How well do first-principles methods describe C6H2BrF3 (Pc)?

Volume
- calculated, r²SCAN+rVV10: 12.43 Å³/atom
- measured: 13.12 Å³/atom (120 K, diffraction)
- measured: 13.63 Å³/atom (270 K, diffraction)